PBE0 predicts that trigonal tellurium (P3_121) has a V/N of 37.4 Å³/atom. In experiments on it, the volume is 34.00 Å³/atom (diffraction). vdW-DF-cx predicts that In3La (Pm-3m) has a vL of 3.60 km s⁻¹, a transverse elastic wave velocity of 2.02 km s⁻¹ and a Debye temperature of 225 K. Experiment gives it a Debye temperature of 170 K (AuCu3 type, calorimetric, specific heat). RPBE gives TlCl (Pm-3m) a V/N of 33.1 Å³/atom. When TlCl (Pm-3m) is measured, the volume is 29.68 Å³/atom (diffraction). optB86b-vdW gives alpha-lithium iridate a magnetic moment per atom of 0.16 Bohr magnetons per atom.